Computed values

| Formula | Space group | Case | expt. | Functional | Result |
|---|---|---|---|---|---|
| strontium tin sulfide SrSn₃S₄ | No. 4 | - | - | r2SCAN+rVV10 | computed least direct gap 1.14 eV |
| Zn₃AsICl₂ | No. 6 | - | - | HSE06 | computed least direct gap 2.28 eV |
| BiInGeO₆ | No. 149 | - | - | HSE06 | computed least direct gap 2.24 eV |
| yellow-phase CsSnI₃ | - | - | - | HSE06 | computed least direct gap 2.76 eV |
| copper scandium sulfide CuScS₂ | No. 156 | NM calculation | CuScS2 (P3m1): smallest direct gap 2.3 eV (optical absorption) | r2SCAN+rVV10 | computed least direct gap 1.74 eV |
| cadmium chloride CdCl₂ | No. 166 | - | band gap 6.4 eV (single crystal, near-normal-incidence reflectance), density 4.05 g/cm³ (298 K) | HSE06+D3 | computed least direct gap 5.12 eV; density 4.16 g/cm³ |
| GaAlPSe | R-3m | - | - | HSE06 | computed least direct gap 2.12 eV |
| thallium chloride TlCl₃ | No. 167 | - | - | HSE06 | computed least direct gap 1.98 eV |
| yttrium zirconium fluoride YZrF₇ | No. 4 | - | - | r2SCAN | computed least direct gap 6.88 eV |
| cesium yttrium cadmium selenide CsYCdSe₃ | No. 63 | - | optical gap 2.54 eV (for light along the 11.1 Å axis, at an unstated temperature, by optical absorption, on a single crystal) | HSE06 | computed least direct gap 3.11 eV |
| lithium lead fluoride LiPbF₃ | No. 99 | - | - | r2SCAN | computed least direct gap 4.72 eV |
| cristobalite-type BAsO₄ | - | - | - | HSE06 | computed least direct gap 7.30 eV |
| Pt₂I₃Cl | No. 4 | - | - | r2SCAN | computed least direct gap 1.51 eV |
| Ca2BiI | C2/m | - | - | HSE06 | computed least direct gap 1.87 eV |
| double perovskite Ba₂MgMoO₆ | - | - | band gap 2.7 eV (powder, diffuse reflectance) | HSE06 | computed least direct gap 3.52 eV |
| Li2WN2 | P63/mmc | - | - | r2SCAN | computed least direct gap 1.98 eV |
| cesium niobium fluoride CsNbF₆ | No. 148 | - | - | r2SCAN | computed least direct gap 6.23 eV |
| magnesium osmium hydride Mg₂OsH₆ | No. 225 | - | - | HSE06 | computed least direct gap 4.66 eV |
| Tl2TiO3 | Cmcm | - | - | HSE06 | computed least direct gap 1.67 eV |
| AcPaO4 | R-3m | - | - | HSE06 | computed least direct gap 5.18 eV |
| La2GdYO6 | Pm | - | - | r2SCAN | computed least direct gap 4.47 eV |
| LaOBr | No. 129 | - | optical gap 5.35 eV (powder, diffuse reflectance edge) | HSE06 | computed least direct gap 5.23 eV |
| PbMgGe₂Cl₁₄ | No. 163 | - | - | HSE06 | computed least direct gap 2.94 eV |
| elpasolite Cs₂NaScBr₆ | - | - | - | HSE06 | computed least direct gap 4.54 eV |